First-principles data

ZrSSe, sheet, +3% biaxial strain in its plane | rSCAN | computed E_g^dir 1.642 eV
CuAu-ordered InGaP2 (P-4m2), on the lattice of InAlP2 | PBE | conduction-band effective mass 0.07 m₀; vs expt.: InGaP2 (alloy, F-43m): electron mass 0.092 m_e (film, optically detected cyclotron resonance)
GeSnO4 (Cmmm), -3% uniaxial strain along [010] | LAK | computed E_gap 2.2 eV
tetragonal Y2Se2Te (I-4m2), P = 6 GPa | HSE06 (remark: doubtful: the step to a band edge, which was taken from another method's bands, may not hold here) | computed E_g^dir 0.844 eV
monoclinic Ge2Sc2Te5 (Cm) | LDA (remark: doubtful) | conduction-band effective mass 0.69 m₀
monoclinic Sn2Sb2Se5 (Cm), (001) biaxial strain, ε = +2.4% | PET-OMat-S (machine-learned potential) | strain energy E_s 7.126 meV atom⁻¹ | average in-plane stress (tensile positive) 1.558 GPa
orthorhombic MgCd2ZnS4 (Pmmm) | r2SCAN | volume 19 A^3/atom
CdZnI4, freestanding sheet | HSE06 | E_vac − E_VBM 6.9 eV
NiCuAl (P3m1) | r2SCAN | formation energy from the elements -0.2 eV per atom
trigonal Ga4Se3S (P3m1), (0001) biaxial strain, ε = -1.5% | HSE06@PBE | computed E_g^dir 2.071 eV
willemite-II Si3N4 (I-43d), +2% biaxial strain in the (001) plane | GFN1-xTB (tight binding) | volume 11 A^3/atom; vs expt.: unstrained Si3N4 (P63/m): volume 10.39 Å³/atom (200 K, diffraction)
MgZnSe2 (P3m1), +1.6% biaxial strain in the (0001) plane, other dimensions held | PBEsol (remark: without LO-TO splitting) | top zone-centre optical mode 280 cm^-1